Computed values

With r2SCAN meta-GGA, we obtain for SnSiO4 (P312) (+3% biaxial strain in the (0001) plane) a V/N of 20 Å³ per atom.

Calculations on Au5Al (P4/mmm, No. 123) with r2SCAN meta-GGA yield a V/N of 17 Å³ per atom.

In the lab, unstrained InGaZnO4 (R-3m) shows a band gap of 3.27 eV (powder, optical gap). Calculations on IGZO (InGaZnO4) (R3m, No. 160) (+1.5% biaxial strain in the (11-20) plane) with DSH yield a calculated lowest direct bandgap of 3.919 eV.

Calculations on C6H16O14 (P-1, No. 2) with rVV10 yield a m_e* of 0.67 m0.

When FeSi2 (Cmce) is measured, the band gap is 0.83 eV (β, single crystal, indirect, p-type, extrapolated to 0 K, exciton binding energy of 12.6 meV assumed, optical absorption). Calculations on orthorhombic iron disilicide with AM05 yield a calculated band-gap energy of 0.7 eV.

Calculations on Sr3Sb2P (P-62m, No. 189) (+2.4% shear strain between [1-100] and [11-20]) with PET-MAD-S 1.6 (machine-learned potential) yield an E_strain of 1.264 meV per atom and a τ of 0.479 GPa.

With PBEsol+D3(BJ), we obtain for BaHgSn (P63/mmc, No. 194) (remark: doubtful) a mean density of states in a window of roughly ±0.2 eV centred on E_F of 0.196 states/eV per atom.

Calculations on HgZn5S5Se (P3m1) with PET-OMAD-S (machine-learned potential) yield a compression modulus of 70 GPa.